First-principles data

At the DFT-r2SCAN level, ordered Ge<sub>0.75</sub>Si<sub>0.25</sub>O<sub>2</sub> in #12 (+2% uniaxial strain along [001]) shows a volume of 9.0 Å³ per atom. According to PET-OMat-S (machine-learned potential), cinnabar-type HgSe has a volume of 29.3 Å³ per atom. Experiment gives HgSe (F-43m) a volume of 27.98 Å³/atom (diffraction).